[HSE06] NbScMg2O6 (R3, No. 146): calculated minimum direct band gap = 5.53 eV
[HSE06] GeF4 (I-43m, No. 217): calculated minimum direct band gap = 8.37 eV
[HSE06] FeAs2 (Pnnm): calculated minimum direct band gap = 1.74 eV
[r2SCAN] K2SCl6 (Fm-3m, No. 225): calculated minimum direct band gap = 2.46 eV
[HSE06] Tl2PbOsO6 (R-3): calculated minimum direct band gap = 0.86 eV
[HSE06] W2AlKO8 (P-3m1, No. 164): calculated minimum direct band gap = 6.30 eV
[HSE06] Si7AsH7 (Pm): calculated minimum direct band gap = 2.19 eV
[HSE06] RbCrI3 (C2/c): calculated minimum direct band gap = 2.35 eV
[HSE06] HfBa2Se4 (I4/mmm, No. 139): calculated minimum direct band gap = 1.39 eV
[HSE06] BiBrCl2 (Cmcm, No. 63): calculated minimum direct band gap = 2.49 eV
[HSE06] Sn4Ti3Ge2F24 (C2, No. 5): calculated minimum direct band gap = 4.12 eV
[HSE06] Al3PS3 (Pmm2, No. 25): calculated minimum direct band gap = 2.60 eV
[HSE06] CuLaBaS3 (Cmcm, No. 63): calculated minimum direct band gap = 2.49 eV
[r2SCAN+rVV10] BaBr2 (P4/n, No. 85): calculated minimum direct band gap = 4.81 eV
[HSE06] AlPO4 (C222_1, No. 20): calculated minimum direct band gap = 7.58 eV
[HSE06] SrAs2O6 (P-31m, No. 162): calculated minimum direct band gap = 6.00 eV, theoretical density = 4.96 g/cm3, decomposition energy ΔEd (compound minus competing phases) = -80 meV per atom
[HSE06] Bi2Mn2Ca (P2_1/m, No. 11): calculated minimum direct band gap = 0.57 eV
[HSE06] NbHS2 (P6_3/mmc, No. 194): calculated minimum direct band gap = 2.74 eV
[HSE06] HfY2O5 (Cmcm, No. 63): calculated minimum direct band gap = 5.96 eV, calculated band-gap energy (incl. SOC) = 5.82 eV, theoretical density = 5.87 g/cm3, decomposition energy ΔEd (compound minus competing phases) = 30 meV per atom
[r2SCAN] RbTaO4H2 (Ama2, No. 40): calculated minimum direct band gap = 3.88 eV
[r2SCAN] WGdH8 (I4mm, No. 107): calculated minimum direct band gap = 2.37 eV
[r2SCAN] AgLa2SBr5 (Cm, No. 8): calculated minimum direct band gap = 3.07 eV
[HSE06] Sc2SrSe4 (P2/m, No. 10): calculated minimum direct band gap = 1.60 eV
[HSE06] ordered Mg0.5Cd0.5O (Pna2_1, No. 33): calculated minimum direct band gap = 2.90 eV
[HSE06] SbTeCl (Pmn2_1, No. 31): calculated minimum direct band gap = 0.80 eV
[HSE06] AcAlCaO4 (I4mm, No. 107): calculated minimum direct band gap = 4.98 eV
[HSE06] HgRbCs2H4F (I4/mcm, No. 140): calculated minimum direct band gap = 4.52 eV
[HSE06] GaAlSb2 (P3m1): calculated minimum direct band gap = 0.86 eV
[HSE06] LaBaTlBr6 (P-6, No. 174): calculated minimum direct band gap = 4.65 eV
[HSE06] Bi4O7 (P2_12_12_1, No. 19): calculated minimum direct band gap = 2.02 eV, calculated band-gap energy (incl. SOC) = 1.86 eV [experimental value: Bi4O7 (P-1): band gap = 1.82 eV (powder, UV-vis diffuse reflectance)]
[HSE06+D3] CuBr-IV: calculated minimum direct band gap = 2.44 eV, theoretical density = 5.73 g/cm3, decomposition energy ΔEd (compound minus competing phases) = 27 meV per atom [experimental value: CuBr (zincblende, F-43m): band gap = 2.99 eV; CuBr (γ, F-43m): density = 5.26 g/cm³ (X-ray density)]
[r2SCAN+rVV10] Mo4O11I2 (C2): calculated minimum direct band gap = 0.68 eV